Simulation summary

Within DFT-LDA, Y<sub>6</sub>ScGaN<sub>8</sub> (No. 10) is found to have a computed E<sub>g</sub> of 0.22 eV.
Ag<sub>2</sub>TiS<sub>3</sub> (No. 36) was studied in HSE, where its computed E<sub>g</sub> equals 1.50 eV.
Ba3WN3 (Cmcm) was studied in HSE, where its computed E<sub>g</sub> equals 0.00 eV.
BaCaAg<sub>2</sub>As<sub>2</sub> (No. 164) (+1.5% [11-20] uniaxial strain, lateral dimensions fixed) was studied in GW (G₀W₀@HSE06), where its computed E<sub>g</sub> equals 0.40 eV.
Mg<sub>2</sub>MoO<sub>5</sub> (No. 63) was studied in RS-DDH, where its computed E<sub>g</sub> equals 3.52 eV.
Within MS0, In<sub>5</sub>GaAlN<sub>7</sub> (No. 160) (uniaxial [0001] strain of -1.5%) is found to have a computed E<sub>g</sub> of 0.86 eV.
Mg5NiIn (P4/mmm) (+1.5% biaxial strain in the (001) plane) was studied in WC, where its computed E<sub>g</sub> equals 0.00 eV.
Within DFT-LDA, TiNbSnS<sub>6</sub> (No. 163) (with the lattice vectors of HfNbSnS<sub>6</sub>) is found to have a computed E<sub>g</sub> of 0.00 eV.
C2H6Mg (P21/c) was studied in mBEEF, where its computed E<sub>g</sub> equals 4.62 eV.
Within DSH, As2O3 (R3m) is found to have a computed E<sub>g</sub> of 6.17 eV. As measured, As2O3 (monoclinic, P21/c) has a band gap of 4.0 eV.
Within HSE, GeSn8C3 (P3m1) is found to have a computed E<sub>g</sub> of 0.00 eV.
In<sub>5</sub>C<sub>3</sub>N (No. 186) (-1.5% biaxial strain parallel to (10-10)) was studied in r²SCAN, where its computed E<sub>g</sub> equals 0.00 eV.
Within SCAN, PbGe14Si (P3m1) is found to have a computed E<sub>g</sub> of 0.00 eV.
PdNi<sub>2</sub>Cu<sub>2</sub>In (No. 156) was studied in HSE, where its computed E<sub>g</sub> equals 0.00 eV.
BaLa<sub>2</sub>FeS<sub>5</sub> (No. 140) (FM spin arrangement) was studied in r²SCAN (remark: doubtful: the gap is so narrow that the bands may be crossed or inverted), where its computed E<sub>g</sub> equals 0.07 eV.
Na6CdS4 (P63mc) (on the lattice of Na6FeS4) was studied in GGA-PBEsol, where its computed E<sub>g</sub> equals 2.15 eV. Experiment gives unstrained Na6CdS4 (P63mc) a band gap of 2.92 eV (diffuse reflectance).